Calculations on GaGe4As (P3m1) (temperature: 300) with r²SCAN+rVV10 yield a lattice thermal conductivity along the most conductive direction at room temperature (BTE, r2SCAN) of 44.71 W/m·K, a Tr(κL)/3 of the isotopically pure material at room temperature (BTE, r2SCAN functional) of 47.23 W/m·K, a fractional four-phonon contribution to the inverse lifetime of heat-carrying phonons at room temperature from Boltzmann transport theory at the r2SCAN level of 8.5 %, a cutoff MFP giving half of the total lattice thermal conductivity at room temperature by the BTE with the r2SCAN meta-GGA of 238.3 nm, a phononic thermal conductivity κph parallel to the crystallographic a axis at room temperature from the BTE at the r2SCAN level of 44.71 W/m·K and a BTE-calculated b-direction phonon thermal conductivity κph at room temperature in r2SCAN of 44.71 W/m·K.

With r2SCAN, we obtain for Y2VO5 (Pnma) (temperature: 300) (remark: without scattering by spins) a lattice thermal conductivity along the most conductive direction at room temperature (BTE, r2SCAN) of 11.06 W/m·K, a Tr(κL)/3 of the isotopically pure material at room temperature (BTE, r2SCAN functional) of 8.03 W/m·K, a phononic thermal conductivity κph parallel to the crystallographic a axis at room temperature from the BTE at the r2SCAN level of 6.09 W/m·K, a BTE-calculated b-direction phonon thermal conductivity κph at room temperature in r2SCAN of 11.06 W/m·K and a lattice thermal conductivity along the c axis at room temperature (BTE, r2SCAN) of 6.89 W/m·K.

Calculations on AlSiP (Pmn21) with r²SCAN+rVV10 yield a lattice thermal conductivity along the most conductive direction at room temperature (BTE, r2SCAN) of 86.64 W/m·K.

With r2SCAN, we obtain for AlBO3 (P6322) (temperature: 300) a lattice thermal conductivity along the most conductive direction at room temperature (BTE, r2SCAN) of 31.04 W/m·K, a Tr(κL)/3 of the isotopically pure material at room temperature (BTE, r2SCAN functional) of 30.52 W/m·K, a fractional four-phonon contribution to the inverse lifetime of heat-carrying phonons at room temperature from Boltzmann transport theory at the r2SCAN level of 3.0 %, a cutoff MFP giving half of the total lattice thermal conductivity at room temperature by the BTE with the r2SCAN meta-GGA of 34.6 nm, a phononic thermal conductivity κph parallel to the crystallographic a axis at room temperature from the BTE at the r2SCAN level of 29.65 W/m·K and a BTE-calculated b-direction phonon thermal conductivity κph at room temperature in r2SCAN of 29.65 W/m·K.

Calculations on In7As5S3 (Cm) with r²SCAN+rVV10 yield a lattice thermal conductivity along the most conductive direction at room temperature (BTE, r2SCAN) of 7.25 W/m·K and a phonon thermal conductivity at 50 nm grain size normalized to the bulk value (r2SCAN with dispersion, 300 K) of 34 %.

Calculations on half-Heusler HfCoSb (temperature: 300) with r2SCAN yield a lattice thermal conductivity along the most conductive direction at room temperature (BTE, r2SCAN) of 22.25 W/m·K, a Tr(κL)/3 of the isotopically pure material at room temperature (BTE, r2SCAN functional) of 22.64 W/m·K, a fractional four-phonon contribution to the inverse lifetime of heat-carrying phonons at room temperature from Boltzmann transport theory at the r2SCAN level of 3.3 %, a cutoff MFP giving half of the total lattice thermal conductivity at room temperature by the BTE with the r2SCAN meta-GGA of 64.7 nm, a phononic thermal conductivity κph parallel to the crystallographic a axis at room temperature from the BTE at the r2SCAN level of 22.25 W/m·K and a BTE-calculated b-direction phonon thermal conductivity κph at room temperature in r2SCAN of 22.25 W/m·K. Experimentally, HfCoSb (F-43m) has a thermal conductivity of 17 W/(m K) (300 K).

With r2SCAN, we obtain for ThNiSn (P63mc) (temperature: 300) a lattice thermal conductivity along the most conductive direction at room temperature (BTE, r2SCAN) of 2.39 W/m·K, a Tr(κL)/3 of the isotopically pure material at room temperature (BTE, r2SCAN functional) of 2.29 W/m·K, a fractional four-phonon contribution to the inverse lifetime of heat-carrying phonons at room temperature from Boltzmann transport theory at the r2SCAN level of 6.0 %, a cutoff MFP giving half of the total lattice thermal conductivity at room temperature by the BTE with the r2SCAN meta-GGA of 23.9 nm, a phononic thermal conductivity κph parallel to the crystallographic a axis at room temperature from the BTE at the r2SCAN level of 2.21 W/m·K and a BTE-calculated b-direction phonon thermal conductivity κph at room temperature in r2SCAN of 2.21 W/m·K.

Calculations on Al4Si4C7 (R-3m) (temperature: 300) with r2SCAN yield a lattice thermal conductivity along the most conductive direction at room temperature (BTE, r2SCAN) of 83.82 W/m·K, a Tr(κL)/3 of the isotopically pure material at room temperature (BTE, r2SCAN functional) of 72.32 W/m·K, a fractional four-phonon contribution to the inverse lifetime of heat-carrying phonons at room temperature from Boltzmann transport theory at the r2SCAN level of 4.1 %, a cutoff MFP giving half of the total lattice thermal conductivity at room temperature by the BTE with the r2SCAN meta-GGA of 113.5 nm, a phononic thermal conductivity κph parallel to the crystallographic a axis at room temperature from the BTE at the r2SCAN level of 83.82 W/m·K and a BTE-calculated b-direction phonon thermal conductivity κph at room temperature in r2SCAN of 83.82 W/m·K.